Formula, Symmetry, Case, Functional, Remark, Result, observed
cubic BiTe, #225, -, r2SCAN, -, heat of formation -0.06 eV atom⁻¹, "BiTe (P-3m1): formation enthalpy = -34 kJ/mol, or -0.1762 eV/atom (298 K, EMF of concentration cells)"
layered LiRhO2, -, "temperature: 300, grain: 20", Boltzmann equation in r²SCAN, -, "average lattice thermal conductivity at room temperature from the Boltzmann transport equation with r2SCAN 6.52 W m⁻¹ K⁻¹; minimum over directions of the lattice thermal conductivity κ_l at room temperature from r2SCAN Boltzmann transport 2.83 W m⁻¹ K⁻¹; ratio of maximum to minimum directional lattice thermal conductivity at room temperature from the Boltzmann transport equation with the r2SCAN functional 2.96; mean relative phonon linewidth at room temperature (BTE, r2SCAN) 6.1 %; relative coherence contribution to the lattice thermal conductivity at room temperature (BTE, r2SCAN) 5 %; lattice contribution to the thermal conductivity κ_lat (300 K, 20 nm grains, r2SCAN) 4.3 W m⁻¹ K⁻¹", -
hexagonal BaPt, #194, -, "r²SCAN+rVV10, from the optical spectrum", -, plasma frequency of the Drude term 2.45 eV, -
hexagonal CaZnIn, #194, -, r2SCAN, -, average volume per atom 23.8 Å³/atom, -
tetragonal ZnBe2I4Br2, #122, -, r²SCAN+rVV10, -, average volume per atom 31.0 Å³/atom, -
trigonal Na3Sb(AsF6)2F6, #149, -, r2SCAN, -, magnetization M 0.00 μB/atom, -
LiScP2O7, C2, -, r2SCAN, -, heat of formation -2.84 eV atom⁻¹, -
monoclinic Ag4SeS, #11, -, HSE06, -, average volume per atom 23.5 Å³/atom, -
Ir3ZnAl2, P4/mmm, -, r2SCAN, -, average volume per atom 13.4 Å³/atom, -
tetragonal Sr3PbS4, #139, -, r2SCAN, -, mean effective mass m* of the heavier charge carrier 0.30 m0, -
trigonal Sr2SBr2, #164, -, optB86b-vdW, -, heat of formation -2.20 eV atom⁻¹, -
orthorhombic Rb3NaGe4, #63, temperature: 300, Boltzmann equation in r²SCAN, -, average lattice thermal conductivity at room temperature from the Boltzmann transport equation with r2SCAN 0.35 W m⁻¹ K⁻¹, -
cubic Nb3Cd, #223, -, r2SCAN, -, crystal density 8.82 g/cm³; cohesive energy 4.93 eV atom⁻¹; density of states at the Fermi level 1.307 per eV per atom, -
cubic Os2TiSi, #225, -, PBE, -, average volume per atom 13.8 Å³/atom, -
rhombohedral La2AlRhO6, #148, temperature: 300, r2SCAN, -, "max. principal κ_L (300 K, BTE, r2SCAN) 3.19 W m⁻¹ K⁻¹; minimum over directions of the lattice thermal conductivity κ_l at room temperature from r2SCAN Boltzmann transport 2.66 W m⁻¹ K⁻¹; ratio of maximum to minimum directional lattice thermal conductivity at room temperature from the Boltzmann transport equation with the r2SCAN functional 1.20; average LTC at room temperature excluding isotope scattering, from r2SCAN Boltzmann transport calculations 2.84 W m⁻¹ K⁻¹; mean relative phonon linewidth at room temperature (r2SCAN) 3.2 %; MFP below which phonons contribute 50% of κ_lat at room temperature (r²SCAN, BTE) 3.8 nm", -
CsTlRe2O8, R-3, -, r²SCAN+rVV10, without LO-TO splitting, top zone-centre optical mode 992 cm⁻¹, -